Simulation summary

Ti2CO in R-3m, +2% biaxial (11-20) strain at constant perpendicular cell length
functional: PBEsol
density of states within about 0.2 eV of the Fermi level: 0.434 states/eV per atom
mean in-plane stress, positive in tension: 10.43 GPa

KLaRu2O6 in P4/mmm, +1.2% uniaxial strain along [001]
functional: PBE
lattice constant a: 3.985 Å
lattice constant c: 7.826 Å
density: 6.361 g/cm³
mean distance to the nearest neighbour: 2.122 Å
shortest distance from O to its first shell of neighbours: 1.897 Å
longest distance from O to its first shell of neighbours: 2.015 Å

WTa5N6 in Pmm2
functional: r²SCAN
energy of formation: -1.16 eV per atom

LaAgZn in P-6m2
functional: revPBE+D3(BJ)
volume: 22.1 Å³ per atom

ordered Si0.5Sn0.5 in Imm2, +1.2% isotropic strain within the (001) plane
functional: GFN1-xTB (tight binding)
volume: 27.3 Å³ per atom

Zn2Cd2S3Se in P3m1, +1% isotropic strain within the (0001) plane
functional: B3LYP
calculated band gap: 2.20 eV

SnO2 in C2221
functional: PBE
volume: 23.5 Å³ per atom
observed: SnO2 (P42/mnm): volume 11.92 Å³/atom (diffraction)

BaCaFeNbO6 in F-43m
functional: r²SCAN
largest spin moment on one atom: 4.130 μB